Simulation summary

According to PET-MAD-S 1.6 (machine-learned potential), Pt6Pd2Si [Immm] has an atomic volume of 15 A^3/atom. According to DFT (LDA), the (110) surface of Sc4AsSe4 [I4/m] (12.0 Å film) (remark: doubtful: it includes the strain energy of another functional's geometry) has a surface formation energy of 1.1 J/m^2. According to HSEsol+SOC, Zn_{Al} in Al2C [P6_3/mmc] (1 in 36) has a DOS near E_F (about ±0.4 eV) of 0.071 states/eV per atom. According to DFT-r2SCAN, the (110) surface of CdSiN2 [I-42d] (16.9 Å film) has a surface formation energy of 2.0 J/m^2. According to PET-OMat-S (machine-learned potential), Fe_{Zn} in wurtzite-stannite ZnCu2SiSe4 (1 in 4) has an energy of substitution of 1.3 eV. According to DFT-PBEsol, AgSrO2 [C2/m] has an incompressibility of 92 GPa. At the PBEsol+DMFT level, Cu_{Fe} in Ni2RhFe [P4/mmm] (12.5% Cu) shows a maximum dynamically screened moment of a d shell in the paramagnetic state of 2.479 Bohr magnetons and an instantaneous d-shell moment (maximum over sites) of 2.744 Bohr magnetons. According to GAM, Zn2Ca [P6_3/mmc] has a DOS near E_F (about ±0.4 eV) of 0.508 states/eV per atom. According to r²SCAN+rVV10, neutral V_{O} (1-fold site) in Ni2CaP2O8 [R-3] (52-atom cell, from the pure elements) (remark: doubtful: it includes the strain energy of another functional's geometry) has an E_f of 4.4 eV. At the DFT-r2SCAN level, a (110) slab of NiPt2CoFe4 [P4mm] (3.8 Å film) shows a DOS near E_F (about ±0.2 eV) of 0.711 states/eV per atom, an electron spin polarization in an energy window around E_F of -59.37 % and a highest spin magnetic moment among all atomic sites of 3.389 Bohr magnetons. According to r²SCAN-L, Al2ZnNi3 [P4/mmm] has a DOS near E_F (about ±0.2 eV) of 0.467 states/eV per atom. At the DFT-PBEsol level, Nb3TaC2 [Pmc2_1] shows a polycrystalline longitudinal sound velocity of 6.602 km s⁻¹, a transverse sound velocity v_t of the polycrystalline aggregate of 3.679 km s⁻¹ and a θ_D from the mean sound velocity of 509.3 K. According to DFT-r2SCAN, the (010) surface of AgF2 [Pbcn] (5.3 Å film) has an ionisation energy of 7.7 eV. At the DFT-HSE06 level, a (010) slab of Nb11Hf [Cmmm] (20.9 Å film) (remark: doubtful: it includes the strain energy of another functional's geometry) shows a surface formation energy of 2.3 J/m^2. At the DFT-r2SCAN level, Pt_{Co} in AlFeCo2 [Fm-3m] (1 in 16) shows a net spin magnetization integrated over the cell of 41.01 Bohr magnetons and a highest spin magnetic moment among all atomic sites of 3.015 Bohr magnetons. According to rVV10, a (11-20) slab of CaGeSeO6 [P312] (7.3 Å film) (remark: doubtful: it includes the strain energy of another functional's geometry) has a surface formation energy of 1.2 J/m^2. At the vdW-DF-cx level, SnLiAs [R-3m] shows an elastic stiffness constant C33 of 58.39 GPa, an elastic stiffness constant C44 of 36.30 GPa and a ν_VRH of 0.228. At the DFT-HSE06 level, a neutral S interstitial in Pb2SnS2Te [P3m1] (36-atom cell) shows a calculated widest DOS gap near the Fermi level E_F of 1.026 eV and a calculated energy of the lowest unoccupied state relative to the highest occupied state of 1.026 eV. According to MACE-MPA-0 (machine-learned potential), FeCr2Se4 [C2/m] has a formation energy from the elements of -0.4 eV per atom. At the DFT-HSE06 level, Te_{Sb} (site 2 of 2) in Ag2KRb3Sb2 [Pm] (1 in 8) (remark: doubtful) shows a net spin magnetization integrated over the cell of 1 Bohr magnetons. At the DFT-r2SCAN level, a neutral Si vacancy (site 5 of 5) in Mo4Ge3Si5 [P4mm] (48-atom cell, from the pure elements) shows an E_f of 2.9 eV. At the MACE-MPA-0 (machine-learned potential) level, neutral V_{O} (5-fold site) in AlMg6O8 [Fm-3m] (60-atom cell, from the pure elements) shows an E_f of -0.1 eV. At the DFT-r2SCAN level, neutral V_{Fe} in InFe2Ba3O9 [P-3m1] (30-atom cell) shows a highest spin magnetic moment among all atomic sites of 2.660 Bohr magnetons. At the DFT-r2SCAN level, the (11-20) surface of BaPdP [P63/mmc] (8.3 Å film) shows a surface formation energy of 0.9 J/m^2. According to DFT-PBEsol, the (001) surface of ZnInGa [C2/m] (6.0 Å film) has a surface formation energy of 0.8 J/m^2. At the vdW-DF2 level, the (100) surface of WCoNi2 [I4/mmm] (5.2 Å film) shows a DOS near E_F (about ±0.2 eV) of 1.152 states/eV per atom, an electron spin polarization in an energy window around E_F of -25.08 % and a highest spin magnetic moment among all atomic sites of 1.161 Bohr magnetons. According to DFT (LDA), a (100) slab of AgCl [P4_2/mnm] (3.5 Å film) has a calculated bandgap energy of 1.6 eV. Experimentally, bulk AgCl (Fm-3m) has a band gap of 3.25 eV (4.2 K, optical absorption). At the DFT-PBEsol level, a (100) slab of Zn3Cd2S2Se3 [Imm2] (8.0 Å film) shows an electron affinity (EA) of 4.1 eV. At the DFT-PBEsol level, NbV3Au2 [Amm2] shows a polycrystalline longitudinal sound velocity of 4.880 km s⁻¹, a transverse sound velocity v_t of the polycrystalline aggregate of 2.281 km s⁻¹ and a θ_D from the mean sound velocity of 309.7 K. At the DFT (LDA) level, the (110) surface of Ba3Au3Ag2 [Cmcm] (8.8 Å film) shows a DOS near E_F (about ±0.2 eV) of 0.519 states/eV per atom. At the r²SCAN+rVV10 level, Cr4Lu3LaC2Si4 [Amm2] shows a calculated bandgap energy of 0.0 eV. At the DFT-r2SCAN level, a (110) slab of In2PSb [Amm2] (9.1 Å film) shows a work function φ of 4.5 eV.